K3NaBr4 [Pm-3m] by GGA-PBEsol → bulk modulus B_0 17 GPa
gamma-titanium aluminide, biaxially strained by +3% in the (001) plane by DFT-LDA (remark: doubtful) → strain energy per atom 12.80 meV per atom
rocksalt lead(II) sulfide by rev-vdW-DF2 → theoretical bandgap energy 0.46 eV; vs measured: band gap 0.41 eV (cubic, 298 K)
TiO [P63/mmc] by GFN1-xTB (tight binding) → average volume per atom 10.5 Å^3/atom; vs measured: TiO (Fm-3m): volume 9.89 Å³/atom (diffraction)